Computed values

In experiments on unstrained Nb2CS2 (R-3m), a = 3.274, c = 25.465 Å (diffraction). 3R-Nb2CS2 (+0.8% uniaxial deformation along [11-20]) was studied in r²SCAN+D3(BJ), where its unit-cell edge length c equals 25.39 Å, its mass density equals 5.493 g cm⁻³, its average nearest-neighbor distance ⟨d_NN⟩ equals 2.332 Å, its shortest Nb–X distance (X in the first shell) equals 2.230 Å, its largest Nb–ligand distance in the first coordination shell equals 2.487 Å and its mean ε_trans equals -0.211 %.
Within DFT-r2SCAN, tetragonal Ga2Ir4Sr4SiGe [No. 107] (-1.2% uniaxial deformation along [100]) is found to have a unit-cell edge length c of 15.43 Å, a mass density of 8.090 g cm⁻³, an average nearest-neighbor distance ⟨d_NN⟩ of 2.684 Å, a shortest Si–X distance (X in the first shell) of 2.384 Å, a largest Si–ligand distance in the first coordination shell of 2.384 Å and a mean ε_trans of 0.443 %.
As measured, unstrained RbErS2 (R-3m) has a = 4.026, c = 22.802 Å (293 K, diffraction). Within DFT-PBEsol, RbErS2 [R-3m] (+1% uniaxial strain along [1-100]) is found to have a unit-cell edge length c of 22.54 Å, a mass density of 5.004 g cm⁻³, an average nearest-neighbor distance ⟨d_NN⟩ of 2.866 Å, a shortest Rb–X distance (X in the first shell) of 3.281 Å, a largest Rb–ligand distance in the first coordination shell of 3.286 Å and a mean ε_trans of -0.383 %.
Ba4Li8SnBiAs6 [I-42m] was studied in DFT-r2SCAN (remark: doubtful: two programs disagree under PBEsol), where its unit-cell edge length c equals 22.77 Å.